First-principles data

At the r2SCAN meta-GGA level, MnCoAl2 (R-3m) shows a shear modulus of 95 GPa and a Young's modulus of 231 GPa. According to r2SCAN+rVV10, AlAsS (No. 55) has a volume of 22.7 Å³/atom. At the r2SCAN meta-GGA level, the (0001) surface of Ta12C7 (P31m) shows a surface energy of 2.80 J/m2. At the r2SCAN meta-GGA level, the (12-1) surface plane of ZrAs2O7 (No. 14) shows an ionization energy of 7.90 eV. According to r2SCAN meta-GGA, In2SeS2 (I41/amd) has a density of 5.02 g/cm³, an energy above competing phases of -4 meV/atom and a cohesive energy of 3.39 eV/atom. At the r2SCAN meta-GGA level, PrNiBi2 (P4/nmm) shows a density of 9.97 g/cm³, an energy above competing phases of 35 meV/atom and a states at Fermi level of 0.61 per eV per atom. According to r2SCAN meta-GGA, Ba24Zr3RuO31S (No. 99) has a net magnetic moment of 0.00 μB/atom. According to r2SCAN meta-GGA, NaSr5GeSe5 (No. 38) has a volume of 30.3 Å³/atom. At the HSE06 hybrid DFT level, ZrTi4WO13 (No. 12) shows a calculated band gap of 3.03 eV. At the r2SCAN meta-GGA level, RbMgAs (No. 129) shows a density of 3.56 g/cm³, an energy above competing phases of -116 meV/atom and a cohesive energy of 2.60 eV/atom. At the r2SCAN meta-GGA level, Co3SiN4 (No. 31) shows a net magnetic moment of 0.00 μB/atom. At the r2SCAN meta-GGA level, Li6Zn6SbO4(AsO4)5 (P1) shows a formation energy of -1.75 eV/atom. At the r2SCAN+rVV10 level, KMo3Si6N12 (No. 189) shows a formation energy of -1.10 eV/atom. According to r2SCAN meta-GGA, SrRuO4 (No. 88) has a bulk modulus of 73 GPa. According to r2SCAN+rVV10, Cs2MgBr4 (No. 139) has a volume of 35.9 Å³/atom. At the r2SCAN meta-GGA level, the (100) surface plane of RbBa2VO5 (No. 140) shows an ionization energy of 3.39 eV. At the r2SCAN meta-GGA level, KIrO2 (No. 166) shows a shear modulus of 80 GPa and a Young's modulus of 201 GPa. At the r2SCAN meta-GGA level, RbNaCaLu4O8 (No. 36) shows a density of 7.65 g/cm³, an energy above competing phases of 66 meV/atom and a cohesive energy of 6.18 eV/atom. At the r2SCAN+rVV10 level, SrBi2O6 (No. 162) shows a volume of 15.8 Å³/atom. Experimentally, it has a volume of 15.77 Å³/atom (diffraction). According to r2SCAN+rVV10, Na2Ca9Sn3O4 (Cmmm) has a density of 3.57 g/cm³, an energy above competing phases of 66 meV/atom, a cohesive energy of 4.24 eV/atom and a states at Fermi level of 0.03 per eV per atom. According to r2SCAN meta-GGA, Zr36Cd18N19 (No. 38) has a bulk modulus of 134 GPa. At the the study of a defect (r2SCAN, against HSE06's band edges) level, an interstitial hydrogen atom (H_{i}) in HgBe7Te8 (No. 1) shows a defect's formation energy in mid-gap, under the growth that favours it of 1.54 eV. At the band alignment in G0W0 (on r2SCAN's bands) level, the (100) surface plane of TlMgF3 (No. 221) shows an ionisation energy by G0W0 at the most stable face of 7.85 eV and an electron affinity by G0W0 at the most stable face of 0.84 eV. According to r2SCAN+D4, RaSiN2 (No. 122) has a net magnetic moment of 0.00 μB/atom.